First-principles data

Measurements on NaAlSi (P4/nmm) find a volume of 21.03 Å³/atom (diffraction). We ran r²SCAN on NaAlSi [P4/nmm] and found that its volume is 20.7 Å³ per atom.
Experiment gives CaMg2Sb2 (P-3m1) a volume of 28.51 Å³/atom (diffraction). We ran SevenNet-l3i5 (machine-learned potential) on CaMg2Sb2 [P-3m1] and found that its volume is 29.0 Å³ per atom.
As measured, CoSe (P63/mmc) at ambient pressure has a volume of 15.12 Å³/atom (diffraction). When CoSe [Fm3̄m] (under 3 GPa) is calculated with SevenNet-0 (machine-learned potential), the volume is 15.2 Å³ per atom.
When ordered V₃Al₀.₅In₀.₅ [Pm3̄] is calculated with SevenNet-l3i5 (machine-learned potential), the volume is 14.9 Å³ per atom.
We ran PBE on BiVSi₂S₂ [P4mm] and found that its volume is 17.8 Å³ per atom.
We ran PBEsol on PO₂ [Fm3̄m] and found that its volume is 8.8 Å³ per atom.
When TiWGe [P6̄2m] (under 6 GPa) is calculated with r²SCAN, the volume is 15.3 Å³ per atom.
When Cs₂PbSnCl₆ [P4/mmm] is calculated with PET-OMAD-S (machine-learned potential), the volume is 34.5 Å³ per atom.
We ran PBE on CoPdNi₂Ge₄ [Pm] and found that its volume is 14.4 Å³ per atom.
When C₃Si [P4̄m2] ((001) plane strained biaxially by -1%) is calculated with PET-OMAD-S (machine-learned potential), the volume is 7.8 Å³ per atom.
When Fe₂CoNi [Fm3̄m] is calculated with SevenNet-l3i5 (machine-learned potential), the volume is 10.7 Å³ per atom.
We ran rev-vdW-DF2 on WPCl [P6̄m2] and found that its volume is 17.5 Å³ per atom.
When Hg6SSe5 [P3m1] is calculated with LDA, the volume is 27.0 Å³ per atom.
When ordered Ge₀.₇₅Sn₀.₂₅ [P4̄m2] is calculated with rSCAN, the volume is 25.9 Å³ per atom.
We ran PBE+D3(BJ) on W₂Mo₂S₅Te₃ [Cm] ((010) plane strained biaxially by -0.75%) and found that its volume is 20.5 Å³ per atom.
When YPtBi [F-43m] is calculated with PBE, the volume is 25.8 Å³ per atom.
Measurements on Y2O3 (Ia-3) find a volume of 15.07 Å³/atom (298 K, diffraction). We ran optB88-vdW on A-type Y₂O₃ [P3̄m1] and found that its volume is 13.7 Å³ per atom.
When TaW3 [Pm-3n] is calculated with EAM (force field), the volume is 16.7 Å³ per atom.
Experiment gives TiO2 (P42/mnm) a volume of 10.39 Å³/atom (diffraction). We ran PET-OMAD-S (machine-learned potential) on TiO₂ [P3₂21] and found that its volume is 19.6 Å³ per atom.
We ran LDA on CaPbSn₂Se₆ [P4/mmm] and found that its volume is 28.5 Å³ per atom.
When Cu2O (Pn-3m) is measured, the volume is 12.96 Å³/atom (diffraction). We ran PET-OMAD-S+D3(BJ) (machine-learned potential) on cuprite Cu₂O and found that its volume is 12.2 Å³ per atom.
We ran PBEsol on SnHf2SiO8 [Pm] and found that its volume is 11.2 Å³ per atom.
In the lab, WSe2 (P63/mmc) at ambient pressure shows a volume of 20.26 Å³/atom (diffraction). We ran LDA on 2H-WSe₂ (under 6 GPa) and found that its volume is 17.9 Å³ per atom.
When WNbCSi [R3m] ((0001) plane strained biaxially by +1.2%) is calculated with MACE-MPA-0 (machine-learned potential), the volume is 13.5 Å³ per atom.
We ran PET-OMat-S (machine-learned potential) on LiCa₂LaTi₄O₁₂ [I4/mmm] and found that its volume is 11.8 Å³ per atom.
When KYSn2O6 [Amm2] (started as Cm) is calculated with PBEsol, the volume is 13.2 Å³ per atom.
In the lab, unstrained Ti (P63/mmc) shows a volume of 17.66 Å³/atom (diffraction). When hexagonal close-packed Ti ((0001) plane strained biaxially by -0.5%) is calculated with GFN1-xTB (tight binding), the volume is 18.1 Å³ per atom.
When MgSnO₂ [P4mm] is calculated with rev-vdW-DF2, the volume is 18.0 Å³ per atom.
We ran SevenNet-0 (machine-learned potential) on Li₂PtC₂ [P3̄m1] (-0.5% [112̄0] uniaxial strain) and found that its volume is 14.3 Å³ per atom.
When W₂Re [Fmmm] is calculated with PBEsol, the volume is 15.4 Å³ per atom.
We ran PW91 on TiWAl [Fmm2] and found that its volume is 16.2 Å³ per atom.
When ZrW₂TaSi₈ [C222] is calculated with r²SCAN, the volume is 14.6 Å³ per atom.